Simulation summary

At the DFT (PBE) level, Tl6NbAsSe8 in #215 (-3% (001) biaxial strain) shows a mean atomic volume of 31.0 Å^3/atom.

According to PET-OMat-S (machine-learned potential), WMo in Ama2 (+1.2% uniaxial strain along [010]) has a mean atomic volume of 16.3 Å^3/atom.

At the DFT (PBEsol) level, CaMg3 in Fm-3m shows a mean atomic volume of 25.4 Å^3/atom.

According to PET-OMat-S (machine-learned potential), SiSb in #225 has a mean atomic volume of 22.4 Å^3/atom.

According to PET-OMAD-S (machine-learned potential), NbMoN2 in #164 (-3% strain applied along the [0001] axis) has a mean atomic volume of 10.1 Å^3/atom.

According to MACE-MPA-0 (machine-learned potential), ordered YIn0.5Ga0.5O3 in #187 (under an applied pressure of 16 GPa) has a mean atomic volume of 12.6 Å^3/atom.

According to DFT (LDA), indium monoantimonide has a mean atomic volume of 34.0 Å^3/atom. In experiments on InSb (F-43m), the volume is 33.85 Å³/atom (diffraction).

At the DFT (PBEsol) level, CoPd in #166 (-1% strain applied along the [0001] axis) shows a mean atomic volume of 12.7 Å^3/atom.

At the GFN1-xTB (tight binding) level, α-elemental tin in #227 (under an applied pressure of 0.5 GPa) shows a mean atomic volume of 34.1 Å^3/atom. In experiments on Sn (Fd-3m) at ambient pressure, the volume is 34.19 Å³/atom (diffraction).

At the DFT (r2SCAN) level, C14 ZrOs2 (+2.4% (0001) biaxial strain) shows a mean atomic volume of 17.1 Å^3/atom. Experimentally, unstrained ZrOs2 (P63/mmc) has a volume of 16.57 Å³/atom (diffraction).

According to MACE-MPA-0 (machine-learned potential), GeSiO4 in Cmmm (-1.2% uniaxial strain along [001]) has a mean atomic volume of 8.8 Å^3/atom.

According to DFT (PBE), Ga2AlSb3 in #156 has a mean atomic volume of 30.1 Å^3/atom.

According to PBE+U, Ti2V4O9 in #165 has a mean atomic volume of 10.8 Å^3/atom.

According to DFT (PBE), pre-perovskite PbTiO3 in I4/m (+2% uniaxial strain along [001]) has a mean atomic volume of 15.3 Å^3/atom. As measured, unstrained PbTiO3 (I4/m) has a volume of 14.65 Å³/atom (293 K, diffraction).

At the DFT (PBE) level, Pb4SnS4Se in #160 (-0.8% (11-20) biaxial strain) shows a mean atomic volume of 27.0 Å^3/atom.

At the DFT (PBEsol) level, L10 PtZn shows a mean atomic volume of 14.0 Å^3/atom. Experiment gives it a volume of 14.40 Å³/atom (diffraction).